First-principles data

We ran MACE-MPA-0 (machine-learned potential) on Hg2GeTe4 (I-4) (-3% biaxial strain in the (100) plane) and found that its average volume per atom is 33.9 Å³ per atom. When GeSiC (Ima2) (at 3 GPa) is calculated with PET-OMat-S (machine-learned potential), the average volume per atom is 13.6 Å³ per atom. In the lab, unstrained Al2Ti (Cmmm) shows a volume of 16.09 Å³/atom (diffraction). We ran EAM (force field) on r-Al2Ti (+0.75% biaxial strain in the (001) plane) and found that its average volume per atom is 16.7 Å³ per atom. When InZn3Ca (I4mm) (-1% biaxial strain in the (100) plane) is calculated with DFT-r2SCAN, the average volume per atom is 20.5 Å³ per atom. Experimentally, unstrained C4H6N6O3 (C2/c) has a volume of 9.76 Å³/atom (100 K, diffraction). When C4H6N6O3 (C2/c) (+2.4% biaxial strain in the (001) plane) is calculated with HSE06+D3, the average volume per atom is 9.8 Å³ per atom. We ran PBEsol+D3 on Xe (Fm-3m) (at 2 GPa) and found that its average volume per atom is 44.2 Å³ per atom. We ran DFT-PBEsol on AlGa4BP4Sb2 (Cm) and found that its average volume per atom is 20.9 Å³ per atom. In the lab, C14H9I (Pnma) shows a volume of 11.48 Å³/atom (293 K, diffraction). We ran vdW-DF3-opt1 on C14H9I (Pnma) and found that its average volume per atom is 10.7 Å³ per atom. When Mg6YLu (P4/mmm) is calculated with DFT-r2SCAN, the average volume per atom is 24.7 Å³ per atom. Experimentally, PbS (Fm-3m) has a volume of 26.06 Å³/atom (250 K, diffraction). When PbS (Pm-3m) is calculated with DFT (LDA), the average volume per atom is 22.2 Å³ per atom. When Nb15V (Cmmm) is calculated with DFT-PBEsol, the average volume per atom is 17.2 Å³ per atom. When As4PbS8 (F-43m) (at 4.5 GPa) is calculated with LAK, the average volume per atom is 23.1 Å³ per atom. We ran SevenNet-0 (machine-learned potential) on InYTeSe (R3m) and found that its average volume per atom is 31.5 Å³ per atom. Experimentally, TaO2 (I41/a) has a volume of 11.31 Å³/atom (diffraction). We ran DFT-r2SCAN on TaO2 (P21/c) and found that its average volume per atom is 11.7 Å³ per atom. When NiAs-type BaO (P63/mmc) is calculated with rigid-ion Morse (force field), the average volume per atom is 20.9 Å³ per atom. When HfAs2 (Pnma) is calculated with DFT-r2SCAN, the average volume per atom is 18.7 Å³ per atom. We ran DFT-PBEsol on IrCoNi2Al4 (Pmm2) and found that its average volume per atom is 12.1 Å³ per atom. We ran rev-vdW-DF2 on Ru5Pt4 (I4/mmm) (+3% uniaxial strain along [110]) and found that its average volume per atom is 14.6 Å³ per atom. When TmCsS2 (P63/mmc) is calculated with DFT-r2SCAN, the average volume per atom is 28.5 Å³ per atom. We ran MACE-MPA-0 (machine-learned potential) on Cr2ThGe2 (I4/mmm) and found that its average volume per atom is 18.3 Å³ per atom. Experimentally, C16H10O4S10 (P-1) has a volume of 13.41 Å³/atom (110 K, diffraction). We ran PET-MAD-S 1.6+D3(BJ) (machine-learned potential) on C16H10O4S10 (P-1) and found that its average volume per atom is 13.1 Å³ per atom. We ran DFT-r2SCAN on MnBa2B2O6 (C2/m) (spins alternating (010) planes) and found that its average volume per atom is 12.9 Å³ per atom. We ran Stillinger-Weber (force field) on ZnHg2CdS4 (P1) and found that its average volume per atom is 23.7 Å³ per atom. We ran DFT-HSE06 on Ca3In2As4 (C2/m) and found that its average volume per atom is 25.7 Å³ per atom.